- B3 MgO: r²SCAN calculated bandgap energy 4.35 eV; vs lab value: MgO (Fm-3m): band gap = 7.8 eV
- Hg2SSe [Cm], +2.4% biaxial strain in the (010) plane, other dimensions held: PBEsol mean NN distance 2.617 Å, minimum first-shell distance around S 2.590 Å, first-shell S bond distance (max.) 2.630 Å
- W2MoGeSi5 [Fmm2], +1.6% biaxial strain in the (001) plane: PET-OMAD-S (machine-learned potential) average volume per atom 13.9 Å3/atom
- Zn4SSeTe2 [#6], at 1.5 GPa: HSE06@PBE calculated bandgap energy 1.72 eV
- AlIn2Cu3O6 [#12]: PBE a 5.541 Å, unit-cell edge length b 9.617 Å, length of lattice vector c 6.075 Å, D_calc 5.857 g/cm3, mean NN distance 1.926 Å, interaxial angle β in the conventional cell 107.9 degrees
- Hf2NbC2N [#156]: PBEsol average volume per atom 11.6 Å3/atom
- PtGe [#198]: PBE electronic DOS in a window of about ±0.4 eV centered on the Fermi energy 0.305 states/eV per atom, maximum zone-centre vibrational frequency of the computational cell 178.1 cm⁻¹
- Ru3Lu2Si5 [#72], on the lattice of Lu2Co3Si5: PBE electronic DOS in a window of about ±0.4 eV centered on the Fermi energy 0.324 states/eV per atom